Computed values

LC-ωPBE predicts that ThOTe (space group P4/nmm) (r2SCAN-optimized structure) (remark: it relaxed far from the starting structure) has a theoretical least direct gap of 5.71 eV. In experiments on it, the optical gap is 1.45 eV (at an unstated temperature, by optical absorption, on a single crystal).
DFT-PBE gives chalcopyrite AgGaS$_{2}$ (space group I$\bar{4}$2d) an energy of formation of -0.52 eV per atom. Experimentally, AgGaS2 (I-42d) has a formation enthalpy of -302.8 kJ/mol (298 K, EMF).
r2SCAN+D4 gives Sc$_{5}$Si$_{3}$ (space group P6$_{3}$/mcm) a volume of 19.4 Å³ per atom.
B3LYP predicts that Zn$_{2}$GeO$_{4}$ (space group R$\bar{3}$) has a theoretical least direct gap of 4.17 eV. Measurements on Zn2GeO4 (R-3) find a band gap of 4.4 eV (powder, diffuse reflectance).
DFT-r2SCAN predicts that LaCuOS (space group P4/nmm) has a volume of 17.0 Å³ per atom. In the lab, it shows a volume of 17.00 Å³/atom (diffraction).
r2SCAN+D3 gives half-Heusler YNiSb a volume of 20.8 Å³ per atom. In the lab, it shows a volume of 20.96 Å³/atom (diffraction).
HSEsol gives antiferroelectric orthorhombic PbHfO$_{3}$ a bulk modulus of 142 GPa. Experiment gives PbHfO3 (Pbam) a bulk modulus of 142 GPa (orthorhombic perovskite).
HSEsol predicts that rhombohedral CrBr$_{3}$ (remark: without LO-TO splitting) has a top optical phonon of 320 cm⁻¹. In experiments on CrBr3 (R-3), the highest zone-centre phonon is 278 cm⁻¹ (rhombohedral BiI3 type, single crystal, Raman spectroscopy).